First-principles data

At the SevenNet-l3i5 (machine-learned potential) level, Na₆SiO in No. 187 shows a cell volume per atom of 22.5 Å³ per atom. According to PBE0, AgYF₂I₂ in No. 160 has a theoretical direct band gap of 2.546 eV. When Ga2AlN3 (alloy, P63mc) is measured, the band gap is 4.09 eV (film, photoluminescence peak). At the PBE0@PBE level, the gallium aluminum nitride Ga₂AlN₃ in No. 8 (under biaxial strain of +1.5% in the (001) plane) shows a theoretical direct band gap of 4.138 eV. At the SevenNet-l3i5+D3(BJ) (machine-learned potential) level, the yttrium scandium fluoride YScF₆ in No. 164 shows a polycrystalline shear modulus in the Voigt-Reuss-Hill approximation of 43.00 GPa, a Young's modulus (Voigt–Reuss–Hill average) of 112.1 GPa, a C11 of 158.7 GPa, a C12 of 67.14 GPa, a C13 of 25.72 GPa and a C33 of 321.5 GPa. At the PET-OMat-S (machine-learned potential) level, ordered AlAs₀.₅Sb₀.₅ in No. 160 ((0001) biaxial strain, ε∥ = +1.5%, ε⊥ = 0) (remark: without LO-TO splitting) shows a maximum zone-center phonon frequency (no LO-TO splitting) of 340 cm^-1. At the LDA level, Co₂FeAl intermetallic in No. 65 (remark: doubtful) shows a mean density of states in a window of roughly ±0.2 eV centred on EF of 0.309 states/eV per atom and a spin polarisation in the vicinity of the Fermi level of 34.46 %. At the HSE06@PBE level, the calcium zinc arsenide Ca₂ZnAs₂ in No. 139 shows a theoretical direct band gap of 1.537 eV. At the GGA-PBEsol level, ScTaPd₆ intermetallic in No. 123 (+1.5% [110] uniaxial strain) shows a theoretical band gap Eg of 0.00 eV. According to GGA-PBEsol, ScBi2FeO6 in R3 (-0.75% uniaxial strain along [0001]) (remark: not the ground state; without LO-TO splitting) has a maximum zone-center phonon frequency (no LO-TO splitting) of 635 cm^-1. According to GGA-PBEsol, Ni2SeS in P-6m2 has a min. optical phonon freq. at Γ (imag. as negative) of 98.06 cm^-1. At the WC level, the lithium copper tantalum oxide LiCuTa₂O₆ in No. 146 shows a theoretical direct band gap of 1.144 eV. At the HSE06@PBE level, a freestanding sheet of lead tin oxide PbSn₃O₄ (uniaxial strain of +2.4% parallel to the shortest primitive vector, no Poisson relaxation) shows a theoretical direct band gap of 3.590 eV.